Crystal	Space group	System	Functional	Remark	Result	experiment
Mg2EuSb2	P-3m1, trigonal	-	r2SCAN+rVV10	-	volume 29 A^3/atom	volume = 29.49 Å³/atom (diffraction)
LiKSi2O5	P2_1, monoclinic	-	an estimate of Eu²⁺'s light (r2SCAN+U ΔSCF and a learned potential's force constants, scaled to measurement)	-	estimated Eu²⁺ 5d–4f emission energy 2.83 eV	-
PtPdSi3	P6_3mc, hexagonal	-	r²SCAN	-	total magnetic moment per atom 0.0 Bohr magnetons per atom	-
rubidium germanium bromide	Pc, monoclinic	-	r2SCAN+rVV10	-	volume 34 A^3/atom	RbGeBr3 (Pna21): volume = 34.80 Å³/atom (diffraction)
SnPd2Mg	Fm-3m, cubic	-	r²SCAN	-	ΔEf -0.7 eV atom⁻¹	-
Ca3CdS4	Pm-3m	-	r2SCAN+rVV10	-	ΔEf -2.0 eV atom⁻¹	-
Pt2AgSn2	P-3m1	-	r²SCAN	-	total magnetic moment per atom 0.0 Bohr magnetons per atom	-
SrBeS2	I-42d	-	HSE06	-	calculated electronic band gap 3.6 eV	-
ScTlF6	R-3, rhombohedral	-	r2SCAN+rVV10	-	total magnetic moment per atom 0.0 Bohr magnetons per atom	-
PbMgB2O6	R-3, rhombohedral	-	r2SCAN+rVV10, averaged at 300 K	-	average effective mass of holes 3.51 m_0	-
pyrochlore lanthanum stannate	-	-	LDA	-	density ρ 6.98 g cm⁻³	-
CrB-type yttrium monosilicide(010)	-	-	PBE	-	surface energy per unit area 1.0 J/m²	-
Pr2FeCoSi6	Amm2	(100) surface, no spin	r²SCAN	-	surface energy per unit area 1.5 J/m²	-
Si: the Si(001) surface with 1 Ga and 3 H added, structure 0bf6cd	-	-	PBEsol	-	energy relative to the starting structure -0.60 eV	-
PaY2PO4	R-3m, rhombohedral	element: O, temperature: 1200, vacancies: 2	PET-MAD corrected by r2SCAN, by classical dynamics	-	logarithm of the oxygen ion conductivity (or its upper limit) at 1200 K with 2% vacancies on the oxygen sublattice -0.96 log₁₀ of S/cm; Arrhenius activation energy of oxygen diffusivity with 2% of oxygen sites unoccupied from MD simulations using a DFT-corrected machine-learning potential 0.43 eV	-
LuCsS2	R-3m, rhombohedral	-	r2SCAN+rVV10	-	density ρ 5.63 g cm⁻³; energy relative to competing phases -87 meV/atom; energy of cohesion 4.98 eV atom⁻¹	-
Ir3Se8	R-3, rhombohedral	-	r²SCAN	-	total magnetic moment per atom 0.0 Bohr magnetons per atom	-
OsRe4TiN2	P3m1, trigonal	-	PBEsol	-	ΔEf -0.5 eV atom⁻¹	-
epsilon-tricopper antimonide(001)	Pmmn, orthorhombic	-	RPBE	-	ΔE_C (RPBE) 3.83 eV; adsorption energy of CO calculated with the RPBE functional -0.39 eV; C adsorption energy minus CO adsorption energy (RPBE) 4.22 eV	-
CuThSi(0001)	P6_3/mmc, hexagonal	-	RPBE	-	ΔE_C (RPBE) 0.74 eV	-
ThPbI6	P2_1/m, monoclinic	-	r2SCAN+rVV10	-	total magnetic moment per atom 0.0 Bohr magnetons per atom	-
Al4ScTb	R-3m, rhombohedral	H interstitial	r²SCAN	4f moments left out	binding energy of an extra hydrogen atom to the host lattice -0.05 eV; volume occupied by a single inserted H atom 1.8 Å³; change in total cell magnetisation on addition of one hydrogen atom 0.00 μ_B	-
Ru2LaSi2(001)	I4/mmm, tetragonal	-	r²SCAN	-	workfunction 2.0 eV	-
CaNaCs2F5	Pmmm, orthorhombic	-	r²SCAN	-	density ρ 3.94 g cm⁻³; energy of cohesion 4.31 eV atom⁻¹	-
cesium azide	P4/mmm, tetragonal	-	r2SCAN+rVV10	-	ΔEf -0.2 eV atom⁻¹	CsN3 (I4/mcm): formation enthalpy = -9.915 kJ/mol, or -0.02569 eV/atom (thermochemical measurement)
Rh2FeIn	Fm-3m	-	r²SCAN	-	total magnetic moment per atom 1.1 Bohr magnetons per atom	-
ScRbTe2	R-3m, rhombohedral	-	r2SCAN+rVV10	-	ΔEf -1.5 eV atom⁻¹	-
Ti2PbO6	P4_2/mnm, tetragonal	-	HSE06+D3	-	calculated electronic band gap 2.5 eV	-
Pd4SrRb	F-43m, cubic	-	LDA	-	density ρ 8.69 g cm⁻³; electronic density of states at the Fermi level N(EF) 0.43 per eV per atom	-
ZnCuPt2	I4/mmm, tetragonal	-	r²SCAN	-	density ρ 15.63 g cm⁻³; energy relative to competing phases -12 meV/atom; energy of cohesion 4.60 eV atom⁻¹; electronic density of states at the Fermi level N(EF) 0.33 per eV per atom	-
Cu2ThGeSi	I4mm, tetragonal	-	r²SCAN	-	total magnetic moment per atom 0.0 Bohr magnetons per atom	-
PdReZr2	Fm-3m, cubic	compare: structure	RPBE	-	volume calculated with the RPBE functional 18.66 A^3/atom; RPBE formation energy -0.447 eV atom⁻¹	-